First-principles data

Li2TaNbO6 (space group R-3), at 2 GPa
functional: DFT (PBE)
mean electron effective mass: 0.64 m_e

CdPb5O6, atomically thin sheet, +1% uniaxial strain in its plane, at right angles to a shortest lattice vector
functional: HSE06@PBE
remark: doubtful
ionization energy: 5.36 eV

Li2TaAsO6 (space group P4/m)
functional: DFT (PBE)
mean electron effective mass: 0.33 m_e

SiO2 (space group I41/amd)
functional: GW (G0W0 from PBE)
theoretical band gap: 8.65 eV
measured: SiO2 (quartz, P3121): band gap 9.0 eV (approximate)

WMoSSe3 (space group P3m1), -1% uniaxial strain along [11-20]
functional: GFN1-xTB (tight binding)
mean electron effective mass: 0.95 m_e

Mg2TiSiO6 (space group R3)
functional: r2SCAN+rVV10
formation energy: -3.17 eV/atom

Ge (space group Ia-3), at 2.5 GPa
functional: DFT (PBE)
volume: 21.2 Å³/atom
measured: Ge (Fd-3m) at ambient pressure: volume 22.63 Å³/atom (298 K, diffraction)

Au2TaNbS6 (space group Pmc21)
functional: rev-vdW-DF2
formation energy: -0.71 eV/atom

MgCoO2 (space group Pmmm)
functional: DFT (PBE)
net magnetic moment: 0.00 μB/atom

Zn2VSeO7 (space group P21)
functional: PBE+U
net magnetic moment: 0.09 μB/atom

EuCdSTe (space group R3m)
functional: revPBE+U
net magnetic moment: 1.75 μB/atom

HfTaSe4, atomically thin sheet, +1% biaxial strain in its plane
functional: DFT-LDA
work function: 5.17 eV

Mn2NiCuSb2 (space group R3m), +1.6% uniaxial strain along [0001]
functional: DFT (PBEsol)
mean transverse strain: -0.445 %

MgScAgTl (space group F-43m)
functional: DFT (PBEsol)
remark: without LO-TO splitting
highest zone-center phonon frequency: 244 cm-1

YScB2O6 (space group R-3), +3% biaxial strain in the (0001) plane
functional: DFT (PBE)
hole mass (harmonic mean over directions): 1.771 m_e
energy relative to the unstrained cell: 17.09 meV/atom
mean in-plane stress, positive in tension: 8.300 GPa

1T-TiTe2 (space group P-3m1)
functional: DFT-LDA
lowest optical phonon at the zone centre (negative if imaginary): 103.4 cm⁻¹